Simulation summary

compound & symmetry & case & theory & remark & result & experiment \\
\hline
trigonal TiMoN2 & P-3m1, No. 164 & - & PW91 & - & volume per atom 9.9 Å³ per atom & - \\
ScAu2FeO4 & C2/m & -0.5% biaxial strain in the (001) plane & r²SCAN & - & max. atomic spin moment ms 4.052 μB; strain energy Es 0.580 meV per atom; half-trace of the in-plane stress tensor (compression negative) -1.174 GPa & - \\
cubic Cs2KInI6 & Fm-3m, No. 225 & -1.2% biaxial strain in the (001) plane & PBE & doubtful & hole effective mass mh* harmonically averaged over directions 1.137 m_e & - \\
Ag3Cu2NiSn2 & Pmm2 & -0.75% biaxial strain in the (001) plane & r²SCAN & - & electronic DOS in a window of about ±0.2 eV centered on the Fermi energy 0.331 states/eV per atom; strain energy Es 0.808 meV per atom; half-trace of the in-plane stress tensor (compression negative) -0.989 GPa & - \\
orthorhombic HfSnGe2O8 & Cmm2, No. 35 & +0.75% biaxial strain in the (001) plane & MACE-MPA-0+D3(BJ) (machine-learned potential) & - & strain energy Es 1.202 meV per atom; half-trace of the in-plane stress tensor (compression negative) 2.307 GPa & - \\
Ge2BiSb3Te8 & - & nanosheet & PBE0@PBE & doubtful & ionization potential (IP) 5.09 eV & - \\
Tl2Ga2S3Se & P3m1 & - & PBE+D3(BJ) & - & mass per unit volume 6.018 g/cm³; average nearest-neighbor distance ⟨dNN⟩ 2.509 angstrom; a-axis lattice constant 3.802 angstrom; unit cell dimension c 15.94 angstrom; mean distance d_avg of the 4 nearest atoms from the Tl site 2.631 angstrom & - \\
GeO & - & sheet & r²SCAN & - & ionization potential (IP) 6.08 eV & - \\
hexagonal Ta2NbP3 & P-62m, No. 189 & - & RPBE & doubtful: it includes the strain energy of another functional's geometry & formation energy from the elements -0.92 eV per atom & - \\
ZrSSe & - & nanosheet, +2% biaxial strain in its plane & r²SCAN & - & calculated minimum vertical band gap 1.603 eV & - \\
orthorhombic WRuIrCo & Pmmm, No. 47 & on the lattice of NbRuIrCo & LAK & - & calculated bandgap energy 0.00 eV & - \\
cubic LaPdSn & F-43m, No. 216 & - & LDA & - & K0 85 GPa & - \\
cubic LiCdF3 & Pm-3m, No. 221 & - & LDA & without LO-TO splitting & highest-frequency Γ mode without LO–TO splitting 538 cm⁻¹ & - \\
monoclinic Ti4CN3 & C2/m, No. 12 & -0.8% uniaxial strain along [100] & GFN1-xTB (tight binding) & - & strain energy Es 0.419 meV per atom; uniaxial normal stress (compression negative) -2.393 GPa & - \\
trigonal Ga4SeS3 & P3m1, No. 156 & - & PBE+D3(BJ) & - & a-axis lattice constant 3.649 angstrom; unit cell dimension c 15.58 angstrom; mass per unit volume 4.196 g/cm³; average nearest-neighbor distance ⟨dNN⟩ 2.387 angstrom & - \\
monoclinic In4AlSb2As3 & C2, No. 5 & - & PBE & doubtful: it includes the strain energy of another functional's geometry & formation energy from the elements -0.21 eV per atom & - \\
orthorhombic MnB4 & Pnnm, No. 58 & no spin & MS2 & - & electronic DOS in a window of about ±0.4 eV centered on the Fermi energy 0.310 states/eV per atom & - \\
monoclinic TiWO5 & Pm, No. 6 & at 7.5 GPa & HSE06 & - & calculated minimum vertical band gap 2.378 eV & - \\
tetragonal NaAgSe & P4/nmm, No. 129 & - & r²SCAN & - & me* 0.12 m_e & - \\
trigonal Pb2GeSn & P3m1, No. 156 & at 1 GPa & r²SCAN & - & electronic DOS in a window of about ±0.2 eV centered on the Fermi energy 0.323 states/eV per atom & - \\
monoclinic MgZn3Te4 & Pm, No. 6 & - & PBE0@PBE & - & calculated bandgap energy 2.92 eV & MgZn3Te4 (alloy, F-43m): band gap 2.4 eV (UV-vis-NIR transmittance) \\
ScTeCl & - & nanosheet, +3.6% uniaxial strain in its plane, at right angles to a shortest lattice vector, other dimensions held & r²SCAN & - & EA 4.87 eV & - \\
monoclinic SnGeSi6 & Pm, No. 6 & -0.75% uniaxial strain along [010] & HSE06 & doubtful: the step to a band edge, which was taken from another method's bands, may not hold here & calculated bandgap energy 0.74 eV & - \\
rhombohedral NaAgClBr & R3m, No. 160 & -0.75% biaxial strain in the (0001) plane & PBEsol & - & strain energy Es 0.408 meV per atom; half-trace of the in-plane stress tensor (compression negative) -0.326 GPa & - \\